Simulation summary

Compound  Symmetry  Case  Theory  Remark  Theoretical energy gap [eV]  observed
Sc3SeS2  Immm  (100) surface, 3.7 Å film  GGA-PBEsol  -  0.00  -
orthorhombic silver gallium disulfide  -  (010) facet, 4.0 Å slab  HSE06  -  3.50  AgGaS2 (Pna21): band gap 2.7 eV (nanostructure, 295 K, optical absorption)
Nb3VTe8  R-3m  sheet, 3 layers  HSE06+D3(BJ)  not the ground state  0.00  -
Zr<sub>2</sub>NbIn  -  slab cut parallel to the (110) plane, t ≈ 12 Å, outermost In atoms replaced with Pb  r²SCAN  -  0.00  -